{"compound": "tetragonal Tl2GeClBr5", "space_group": "I4mm", "method": "HSE06", "density [g/cm³]": 5.403, "mean distance to the nearest neighbour [Å]": 2.694, "lattice constant a [Å]": 7.413, "lattice constant c [Å]": 10.25, "mean distance from the Tl site to its 12 nearest neighbours [Å]": 3.682}
{"compound": "Hg2Zn2S3Te", "space_group": "Cm", "method": "Stillinger-Weber (force field)", "shear modulus (Hill average) [GPa]": 25.92, "Young's modulus (Hill average) [GPa]": 69.34, "Poisson's ratio (Hill average)": 0.338, "longitudinal speed of sound in a polycrystal [km/s]": 4.064, "transverse speed of sound in a polycrystal [km/s]": 2.013, "elastic Debye temperature [K]": 231.6}
{"compound": "C20H20S2", "space_group": "P-1", "system": "at 1 GPa", "method": "GW (G0W0@HSE06)", "computed smallest direct gap [eV]": 4.625}
{"compound": "orthorhombic IF5", "space_group": "Cmc21", "method": "r2SCAN+D3(BJ)", "volume [Å³/atom]": 15.6, "experiment": "IF5 (C2/c): volume = 15.91 Å³/atom (diffraction)"}
{"compound": "Be4CdSe2Te3", "space_group": "R3m", "method": "PET-OMat-S (machine-learned potential)", "formation energy [eV/atom]": -0.48}
{"compound": "orthorhombic InAs2Al2P5", "space_group": "C2221", "method": "r²SCAN", "formation energy [eV/atom]": -0.17}
{"compound": "orthorhombic Al2GaPAs2", "space_group": "Imm2", "method": "PBEsol", "remark": "without LO-TO splitting", "highest zone-center phonon [cm-1]": 424}
{"compound": "tetragonal WAg7", "space_group": "I4/mmm", "method": "PET-OMat-S (machine-learned potential)", "bulk modulus [GPa]": 104}
{"compound": "Cr3Pt7", "space_group": "C2/m", "method": "MACE-MPA-0 (machine-learned potential)", "remark": "without LO-TO splitting", "highest zone-center phonon [cm-1]": 206}
{"compound": "MgErCu2", "space_group": "Fm-3m", "method": "PBEsol", "remark": "not the ground state", "magnetic moment [μB/atom]": 0.65}
{"compound": "tetragonal CoAu2Al2", "space_group": "I4/mmm", "system": "same cell size and shape as CoCu2Al2", "method": "PBEsol", "mean distance to the nearest neighbour [Å]": 2.579, "mean distance from the Au site to its 12 nearest neighbours [Å]": 2.620}
{"compound": "tetragonal MgGa2", "space_group": "I4/mmm", "method": "OFR2", "formation energy [eV/atom]": -0.03, "experiment": "MgGa2 (phase not stated): formation enthalpy = -34.2 kJ/mol (referred to solid Mg and solid Ga)"}